Q: What does DFT (PBEsol) give for Cu3In in Pmmn, orthorhombic?
A: The density of states within about 0.2 eV of the Fermi level is 0.336 states/eV per atom.

Q: What does optB88-vdW give for Nb2Se3 in P21/m, monoclinic (under biaxial strain of +2.4% in the (100) plane)?
A: The density of states within about 0.2 eV of the Fermi level is 0.538 states/eV per atom.

Task: estimate the DFT (LDA) result for AgFeS2 in P63/mmc, hexagonal.
Answer: density of states within about 0.2 eV of the Fermi level 0.941 states/eV per atom, spin polarisation near the Fermi level -89.14 % and largest spin moment on one atom 0.887 μB

Task: estimate the DFT (r2SCAN) result for NbIr2Al in Fm-3m, cubic.
Answer: density of states within about 0.2 eV of the Fermi level 1.347 states/eV per atom and mean Fermi velocity 2.395 10⁵ m/s

Task: estimate the DFT (PBEsol) result for Pd2CuGe in Fm-3m, cubic.
Answer: density of states within about 0.2 eV of the Fermi level 0.458 states/eV per atom, mean Fermi velocity 7.316 10⁵ m/s, elastic constant C11 176.9 GPa, elastic constant C12 180.3 GPa and elastic constant C44 70.61 GPa

Task: estimate the DFT (PBEsol) result for NbMnC in P-62m.
Answer: density of states within about 0.2 eV of the Fermi level 0.579 states/eV per atom

Q: What does DFT (PBEsol) give for Sc2NiCu2 in I4/mmm, tetragonal?
A: The density of states within about 0.2 eV of the Fermi level is 0.503 states/eV per atom.

Task: estimate the DFT (PBEsol) result for Lu2NiIrAl4 in Amm2, orthorhombic (+3% equibiaxial strain in (010), other strain components zero).
Answer: density of states within about 0.2 eV of the Fermi level 0.519 states/eV per atom, energy relative to the unstrained cell 20.56 meV/atom and mean in-plane stress, positive in tension 6.053 GPa

Q: What does DFT (r2SCAN) give for Hf2Ir2Zn in P4/mbm, tetragonal?
A: The density of states within about 0.2 eV of the Fermi level is 0.614 states/eV per atom.

Task: estimate the hybrid DFT (HSE06) result for FeAl in Pm-3m, cubic (+1% strain applied along the [110] axis) (remark: doubtful: the cells may be in different spin or electronic states, so their differences needn't come from the stated change).
Answer: density of states within about 0.2 eV of the Fermi level 0.258 states/eV per atom, spin polarisation near the Fermi level -8.24 % and largest spin moment on one atom 1.194 μB
As measured, unstrained FeAl (Pm-3m) has an ordered moment of 0 μB (for Fe).

Q: What does DFT (LDA) give for SnSbSe2 in P21/m, monoclinic (under biaxial strain of -1% in the (001) plane)?
A: The density of states within about 0.2 eV of the Fermi level is 0.187 states/eV per atom.

Task: estimate the DFT (r2SCAN) result for Cr4IrRhSi2 in P-4m2, tetragonal (remark: doubtful).
Answer: density of states within about 0.2 eV of the Fermi level 0.657 states/eV per atom, spin polarisation near the Fermi level 97.28 % and largest spin moment on one atom 2.973 μB